Simulation summary

crystal	space group	case	functional	result	observed
rhombohedral Y$_3$InO$_6$	No. 146	-	DFT-HSE06	theoretical band gap 5.28 eV	Y1.5In0.5O3 (alloy, Ia-3): band gap 4.7 eV (film, UV-vis transmission)
1T-stannic selenide	No. 164	under +3.38% shear between [11$\bar{2}$0] and [0001]	r2SCAN+D3(BJ)	energy relative to the unstrained cell 0.845 meV/atom; shear stress 0.303 GPa	-
monoclinic Ag$_2$CdSnS$_4$	No. 6	under uniaxial strain of +1.5% in the [100] direction	DFT-r2SCAN	energy relative to the unstrained cell 0.935 meV/atom; uniaxial stress, positive in tension 0.810 GPa	-
monoclinic BiSb$_3$S$_4$Se$_2$	No. 8	-	DFT (LDA)	theoretical band gap 0.34 eV	-
2H-SiGe	-	-	RPA@r2SCAN	energy relative to the zinc blende structure 16.70 meV/atom	-
CsRbH2S2	Pm	+1.5% biaxial strain in the (100) plane	PET-OMat-S (machine-learned potential)	energy relative to the unstrained cell 0.766 meV/atom; mean in-plane stress, positive in tension 0.271 GPa	-
TeSe2	C2/m	-	rev-vdW-DF2	volume 32.0 Å³/atom	-
tetragonal Y$_2$SiTe	No. 141	-	DFT-PBEsol	volume 26.2 Å³/atom	-